Formula	Space group	Case	Theory	Result	observed
In2Se4Sn	R3m	R3m order with 30% unlike pairs	SG4	computed electronic band gap 0.00 eV	-
CaAgAs	I41md	-	WC	volume per atom 23.1 Å^3/atom	CaAgAs (P-62m): volume 21.32 Å³/atom (diffraction)
Zr3NbFe2	P4/mmm	-	HISS	computed electronic band gap 0.00 eV	-
Ta5Nb3Mn4In4	I4mm	at 5 GPa	DFT-r2SCAN	ΔV/V -2.812 %	-
Ge2IrNi2W	P4mm	-	PET-OMat-S (machine-learned potential)	volume per atom 13.7 Å^3/atom	-
AlTa5	C2/m	-	DFT-HSE06	density of states N(E) averaged over approximately EF ± 0.2 eV 0.555 states/eV per atom	-
CrO6PbSnSr	F-43m	-	GAM	volume per atom 13.1 Å^3/atom	-
ordered In0.625Ga0.375Sb	C2/m	-	DFT-r2SCAN	density of states N(E) averaged over approximately EF ± 0.4 eV 0.556 states/eV per atom	-